How well do first-principles methods describe K2Sr3Mn2(P2O7)3 (P21)?

### Volume
| source | value | notes |
|---|---|---|
| experiment | 14.26 Å³/atom | 293 K, diffraction |
| r2SCAN+U | 14.15 Å³/atom | calculated |